In experiments on Pb (Fm-3m), the longitudinal speed of sound is 2.16 km/s (293 K), the transverse speed of sound is 690 m/s (polycrystal, 293 K, isotropic, unbounded solid) and the Debye temperature is 86 K (fcc). When Pb (Fm-3m) is calculated with PET-OMAD-S (machine-learned potential), the polycrystalline longitudinal elastic wave velocity v$_l$ is 2.083 km s⁻¹, the transverse sound velocity v$_t$ of the polycrystalline aggregate is 0.840 km s⁻¹ and the Debye temperature from elastic wave velocities is 91.09 K.
When Ca$_3$LaPd$_2$Zn$_4$ (C2) is calculated with DFT (PBEsol), the calculated bandgap energy is 0.00 eV.
We ran MACE-MPA-0 (machine-learned potential) on MnPd2PtO6 (Cmmm) (+1.5% biaxial strain in the (001) plane) and found that its minimum optical phonon frequency ω$_{min}$ at the Γ point (imaginary modes negative) is 111.6 cm^-1.
When ordered Mg$_{0.4}$Zn$_{0.2}$Cd$_{0.4}$S$_{0.4}$Te$_{0.6}$ (Cm) is calculated with MACE-MPA-0 (machine-learned potential), the G$_{VRH}$ is 15.65 GPa, the Young's modulus E in the Hill approximation is 41.35 GPa, the maximum zone-centre vibrational frequency of the computational cell is 301.2 cm^-1, the mixing energy relative to Mg$_2$Cd$_3$S$_2$Te$_3$ and Mg$_2$Zn$_3$S$_2$Te$_3$ in the Imm2 structure is 8.274 meV per atom, the ν$_{VRH}$ is 0.321 and the polycrystalline longitudinal elastic wave velocity v$_l$ is 3.692 km s⁻¹.
We ran MACE-MPA-0 (machine-learned potential) on Be2Ge2P3Sb (C2) and found that its volume per atom is 19.5 Å3/atom.
When Ta4W (R-3m) is calculated with DFT (r2SCAN), the volume per atom is 17.5 Å3/atom.
We ran rSCAN on TiCu$_3$ (Fm-3m) (remark: doubtful: it includes the strain energy of another functional's geometry) and found that its ΔE$_f$ is -0.06 eV/atom.
We ran HISS+SOC on Be$_3$Hg$_2$ZnS$_6$ (P3m1) and found that its calculated minimum direct energy gap is 1.802 eV and its hole effective mass (harmonic mean over directions) is 0.760 m_e.
We ran r2SCAN+D3(BJ) on YLuAt$_6$ (Amm2) and found that its average electron effective mass is 0.67 m_e.
When W$_2$Ru$_2$CuAl$_3$ (P4mm) is calculated with PET-MAD-S 1.6 (machine-learned potential), the volume per atom is 14.4 Å3/atom.
When Sn$_3$S$_2$Se$_2$Te$_2$ (P3m1) is calculated with LDA+SOC, the near-Fermi-level density of states (DOS, window half-width ≈ 0.2 eV) is 0.251 states/eV per atom.
In experiments on P (P-1), the volume is 26.47 Å³/atom (158 K, diffraction). We ran PET-MAD-S 1.6+D3(BJ) (machine-learned potential) on white P (P-1) and found that its volume per atom is 25.8 Å3/atom.
When ZrPdSi (P-62m) is calculated with DFT (PBEsol) (remark: without LO-TO splitting), the highest optical phonon frequency at Γ is 364 cm^-1.
When TiMoInC (P-6m2) is calculated with DFT (PBEsol), the C33 is 290.0 GPa, the C44 is 103.2 GPa, the ν$_{VRH}$ is 0.238, the polycrystalline longitudinal elastic wave velocity v$_l$ is 6.266 km s⁻¹, the transverse sound velocity v$_t$ of the polycrystalline aggregate is 3.676 km s⁻¹ and the Debye temperature from elastic wave velocities is 499.4 K.
As measured, Ca3GeO (Pm-3m) has a volume of 21.14 Å³/atom (diffraction). When Ca$_3$GeO (Imma) is calculated with DFT (r2SCAN), the volume per atom is 20.9 Å3/atom.
We ran PET-OMat-S (machine-learned potential) on BaSr$_2$Te$_3$ (P-3m1) and found that its average κ$_L$ at 300 K is 4.418 W/(m·K), its κ$_{ph}$(300 K) perpendicular to the c axis is 4.474 W/(m·K), its lattice thermal conductivity parallel to c (300 K) is 4.306 W/(m·K) and its average κ$_L$ at 300 K (isotopically pure) is 4.521 W/(m·K).
We ran PET-OMAD-S (machine-learned potential) on ordered AlP$_{0.8}$Sb$_{0.2}$ (I-4) (remark: without LO-TO splitting) and found that its highest optical phonon frequency at Γ is 422 cm^-1.
When AlGeTe3 (P-31m) is calculated with rVV10, the K$_0$ is 29 GPa.
When rhombohedral BaTiO$_3$ (-0.8% isotropic strain within the (11-20) plane) is calculated with DFT-LDA, the strain energy per atom is 1.711 meV per atom and the average in-plane stress (σ$_{xx}$ + σ$_{yy}$)/2 (tensile > 0) is -2.571 GPa.
We ran DFT (r2SCAN) on Na$_2$SrO$_2$ (P-3m1) and found that its low-frequency dielectric constant is 10.5.
We ran BLYP+U on MgHg$_2$Zn$_3$Te$_6$ (P3m1) (uniaxial strain ε = -2.4% along [0001]) and found that its strain energy per atom is 3.638 meV per atom and its uniaxial stress (tension positive) is -1.388 GPa.
We ran DFT (r2SCAN) on Nb$_4$InC$_2$Te (P-6m2) and found that its volume per atom is 16.0 Å3/atom.
We ran DFT (PBEsol) on ScTaO4 (P21/c) and found that its volume per atom is 11.8 Å3/atom.
When ordered HgS$_{0.5}$Se$_{0.25}$Te$_{0.25}$ (Cm) is calculated with DFT (PBEsol), the ΔE$_f$ is -0.16 eV/atom.
We ran DFT (r2SCAN) on ZnFeSb (P4/nmm) (remark: doubtful: a missing or small moment may come from starting with too little spin, or none; without LO-TO splitting) and found that its highest optical phonon frequency at Γ is 266 cm^-1.
When AgAl$_4$Si (I4$_1$/amd) is calculated with DFT (PBEsol), the near-Fermi-level density of states (DOS, window half-width ≈ 0.4 eV) is 0.319 states/eV per atom.
We ran PET-OMat-S+D3(BJ) (machine-learned potential) on MgHf$_2$O$_5$ (Cmcm) and found that its K$_0$ is 156 GPa.
When ZnAgRhH$_6$ (F-43m) is calculated with DFT (r2SCAN), the minimum optical phonon frequency ω$_{min}$ at the Γ point (imaginary modes negative) is -529.2 cm^-1, the average electronic part of the relative permittivity is 6.777, the direction-averaged n(0) is 2.603 and the double refraction (n$_e$ − n$_o$) is 0.000.
When AuAlSe$_2$ (P4$_2$/m) is calculated with DFT-LDA, the Debye temperature from elastic wave velocities is 128.4 K.
We ran DFT (r2SCAN) on HfTiCN (P-6m2) and found that its ΔE$_f$ is -1.29 eV/atom.
When Ge$_3$C (R3m) (uniaxial strain ε = -0.75% along [11-20]) is calculated with DFT (r2SCAN) (remark: doubtful: the average over energy may be far from the value at the Fermi level itself, and can even change the other way), the near-Fermi-level density of states (DOS, window half-width ≈ 0.2 eV) is 0.112 states/eV per atom.
When Sr3W2O9 (R-3m) is calculated with DFT (PBEsol), the average electronic part of the relative permittivity is 4.895, the direction-averaged n(0) is 2.212 and the double refraction (n$_e$ − n$_o$) is -0.124.